NbAs in No. 109, -2.4% biaxial strain in the (100) plane by r²SCAN (remark: without LO-TO splitting) => highest-frequency Γ mode without LO–TO splitting 276 cm^-1; vs expt.: unstrained NbAs (body-centred tetragonal, non-centrosymmetric (C4v), I41md): highest zone-centre phonon 275 cm⁻¹ (single crystal, 300 K, Raman spectroscopy)
BaAu2P4 in No. 70, +1% biaxial strain in the (010) plane by r²SCAN (remark: without LO-TO splitting) => highest-frequency Γ mode without LO–TO splitting 454 cm^-1
SrAlO3 in Pm-3m by GGA-PBEsol (remark: without LO-TO splitting) => highest-frequency Γ mode without LO–TO splitting 634 cm^-1
Al2TeSe4 in I4/m, -3% uniaxial strain along [110], other dimensions held by SOGGA (remark: without LO-TO splitting) => highest-frequency Γ mode without LO–TO splitting 404 cm^-1
AgAl4 in No. 166 by r²SCAN (remark: without LO-TO splitting) => highest-frequency Γ mode without LO–TO splitting 329 cm^-1
Co2PdAl3 in No. 123 by HSE (remark: without LO-TO splitting) => highest-frequency Γ mode without LO–TO splitting 418 cm^-1
YZnGa in P63mc, at 4 GPa by HSE (remark: without LO-TO splitting) => highest-frequency Γ mode without LO–TO splitting 228 cm^-1
chalcopyrite MgSiAs2 in I-42d, +1.5% biaxial strain in the (001) plane by r²SCAN (remark: without LO-TO splitting) => highest-frequency Γ mode without LO–TO splitting 391 cm^-1
SrCa2Sb2 in No. 164 by r²SCAN (remark: without LO-TO splitting) => highest-frequency Γ mode without LO–TO splitting 193 cm^-1
Co2N in No. 58, +5.4% shear strain between [010] and [100] by HISS (remark: doubtful: it relaxed to a cell whose proportions differ from the given one's by over 8%; without LO-TO splitting) => highest-frequency Γ mode without LO–TO splitting 685 cm^-1
BNbO4 in No. 216 by SOGGA11 (remark: without LO-TO splitting) => highest-frequency Γ mode without LO–TO splitting 1119 cm^-1
HfGeAs in No. 129 by MACE-MPA-0 (machine-learned potential) (remark: without LO-TO splitting) => highest-frequency Γ mode without LO–TO splitting 184 cm^-1
ordered In0.4Ga0.6As0.8Sb0.2 in No. 160 by r²SCAN (remark: without LO-TO splitting) => highest-frequency Γ mode without LO–TO splitting 258 cm^-1
Pd3Ag2AuO6 in No. 10 by HSE (remark: without LO-TO splitting) => highest-frequency Γ mode without LO–TO splitting 635 cm^-1
La4Pt3O8 in I4/mmm by GGA-PBEsol (remark: without LO-TO splitting) => highest-frequency Γ mode without LO–TO splitting 604 cm^-1
HfCuSi2 in No. 129, -1.2% biaxial strain in the (001) plane by GGA-PBEsol (remark: without LO-TO splitting) => highest-frequency Γ mode without LO–TO splitting 371 cm^-1